First-principles data

compound	space group	theory	result	measured
CsRb₃Ag₂Bi₂	No. 6	r2SCAN shifted to the HSE06 gap with spin–orbit coupling	refractive index at long wavelengths 2.80; electronic permittivity 7.82; refractive index at 589 nm 3.88; birefringence at long wavelengths 0.506; birefringence at 589 nm 1.582; onset of direct absorption at 1 per μm 1.45 eV	-
DyTm₂N₃	No. 164	r2SCAN shifted to the HSE06 gap	refractive index at long wavelengths 2.97; electronic permittivity 8.83; refractive index at 589 nm 3.01; birefringence at long wavelengths 0.003; birefringence at 589 nm 0.002; onset of direct absorption at 1 per μm 1.45 eV	-
Rb₂Mn₂(SO₄)₃	No. 198	r2SCAN+U shifted to the HSE06 gap	refractive index at long wavelengths 1.61; electronic permittivity 2.60; refractive index at 589 nm 1.63; Abbe number 73; onset of direct absorption at 1 per μm 6.57 eV; theoretical onset above band gap 0.33 eV	refractive index 1.59 (powder, at 589 nm, grain immersion)
Bi3TeCl7	P3m1	r2SCAN+rVV10 shifted to the HSE06 gap	refractive index at long wavelengths 2.28; electronic permittivity 5.18; refractive index at 589 nm 2.43; birefringence at long wavelengths 0.072; birefringence at 589 nm 0.095; Abbe number 11	-
TlSr2AtO6	R3	r2SCAN shifted to the HSE06 gap	refractive index at long wavelengths 2.40; electronic permittivity 5.77; refractive index at 589 nm 2.74; birefringence at long wavelengths 0.046; birefringence at 589 nm 0.056; onset of direct absorption at 1 per μm 2.51 eV	-
C₁₇H₁₄FIO₂S	No. 2	r2SCAN+rVV10 shifted to the HSE06 gap	refractive index at long wavelengths 1.89; electronic permittivity 3.57; refractive index at 589 nm 1.98; birefringence at long wavelengths 0.516; birefringence at 589 nm 0.653; Abbe number 12	-
Na₂HoYS₄	No. 10	r2SCAN shifted to the HSE06 gap	refractive index at long wavelengths 2.21; electronic permittivity 4.87; refractive index at 589 nm 2.31; birefringence at long wavelengths 0.109; birefringence at 589 nm 0.135; Abbe number 16	-
Fr₃Pu₂Cl₈	No. 2	r2SCAN+rVV10 shifted to the HSE06 gap	refractive index at long wavelengths 2.20; electronic permittivity 4.82; refractive index at 589 nm 1.80; birefringence at long wavelengths 1.077; birefringence at 589 nm 0.185; onset of direct absorption at 1 per μm 0.59 eV	-
ordered K₂Se₀.₅S₀.₅	No. 166	r2SCAN+rVV10 shifted to the HSE06 gap	refractive index at long wavelengths 1.78; electronic permittivity 3.18; refractive index at 589 nm 1.86; birefringence at long wavelengths 0.001; birefringence at 589 nm 0.001; Abbe number 13	-
3R-tantalum diselenide	No. 160	r2SCAN+rVV10 shifted to the HSE06 gap	refractive index at long wavelengths 4.70; electronic permittivity 22.1; refractive index at 589 nm 2.92; birefringence at long wavelengths 2.086; birefringence at 589 nm 0.454; onset of direct absorption at 1 per μm 0.56 eV	-
AuTa₂F₁₂	No. 2	r2SCAN+rVV10 shifted to the HSE06 gap	refractive index at long wavelengths 1.59; electronic permittivity 2.54; refractive index at 589 nm 1.61; birefringence at long wavelengths 0.064; birefringence at 589 nm 0.071; Abbe number 53	-
Cd2SnAs4	Pnma	r2SCAN+rVV10 shifted to the HSE06 gap	refractive index at long wavelengths 3.69; electronic permittivity 13.6; refractive index at 589 nm 4.16; birefringence at long wavelengths 0.191; birefringence at 589 nm 0.508; onset of direct absorption at 1 per μm 0.84 eV	-
AcTeI	Pmmn	r2SCAN+rVV10 shifted to the HSE06 gap	refractive index at long wavelengths 2.29; electronic permittivity 5.24; refractive index at 589 nm 2.45; birefringence at long wavelengths 0.148; birefringence at 589 nm 0.228; Abbe number 9.5	-
Sr₂VO₄Cl	No. 57	r2SCAN shifted to the HSE06 gap	refractive index at long wavelengths 1.83; electronic permittivity 3.34; refractive index at 589 nm 1.86; birefringence at long wavelengths 0.037; birefringence at 589 nm 0.040; Abbe number 35	-
C₁₁H₁₃N₃O₃	No. 2	r2SCAN+rVV10 shifted to the HSE06 gap	refractive index at long wavelengths 1.71; electronic permittivity 2.93; refractive index at 589 nm 1.75; birefringence at long wavelengths 0.184; birefringence at 589 nm 0.199; Abbe number 29	-
C₅H₁₀Cl₂O₂	No. 9	r2SCAN+rVV10 shifted to the HSE06 gap	refractive index at long wavelengths 1.61; electronic permittivity 2.59; refractive index at 589 nm 1.62; birefringence at long wavelengths 0.062; birefringence at 589 nm 0.065; Abbe number 68	-
Tl₆HgBr₈	No. 148	r2SCAN+rVV10 shifted to the HSE06 gap	refractive index at long wavelengths 2.23; electronic permittivity 4.96; refractive index at 589 nm 2.37; birefringence at long wavelengths 0.008; birefringence at 589 nm 0.031; Abbe number 9.6	-
CsRbUO4	I4mm	r2SCAN shifted to the HSE06 gap with spin–orbit coupling	refractive index at long wavelengths 1.86; electronic permittivity 3.47; refractive index at 589 nm 1.90; birefringence at long wavelengths 0.018; birefringence at 589 nm 0.001; Abbe number 27	-
Mn₂Fe₃W(PO₄)₆	No. 146	r2SCAN+U shifted to the HSE06 gap	refractive index at long wavelengths 1.87; electronic permittivity 3.49; refractive index at 589 nm 1.99; birefringence at long wavelengths 0.036; birefringence at 589 nm 0.143; onset of direct absorption at 1 per μm 2.23 eV	-
Na₄TiS₄	No. 114	r2SCAN shifted to the HSE06 gap	refractive index at long wavelengths 2.05; electronic permittivity 4.21; refractive index at 589 nm 2.17; birefringence at long wavelengths 0.043; birefringence at 589 nm 0.055; Abbe number 12	-
CaCo₃V₄O₁₂	No. 1	r2SCAN+U shifted to the HSE06 gap	refractive index at long wavelengths 2.58; electronic permittivity 6.67; refractive index at 589 nm 2.93; birefringence at long wavelengths 0.169; birefringence at 589 nm 0.274; onset of direct absorption at 1 per μm 2.38 eV	-
Sr₃InP₃	No. 62	r2SCAN+rVV10 shifted to the HSE06 gap	refractive index at long wavelengths 2.82; electronic permittivity 7.93; refractive index at 589 nm 3.26; birefringence at long wavelengths 0.024; birefringence at 589 nm 0.038; onset of direct absorption at 1 per μm 1.71 eV	-
AgAuBr₂F₃	No. 2	r2SCAN shifted to the HSE06 gap	refractive index at long wavelengths 2.94; electronic permittivity 8.66; birefringence at long wavelengths 1.763; birefringence at 589 nm 2.236; onset of direct absorption at 1 per μm 1.55 eV; theoretical onset above band gap 0.06 eV	-
CsNaSrCl₄	No. 11	r2SCAN+rVV10 shifted to the HSE06 gap	refractive index at long wavelengths 1.60; electronic permittivity 2.57; refractive index at 589 nm 1.62; birefringence at long wavelengths 0.020; birefringence at 589 nm 0.021; Abbe number 47	-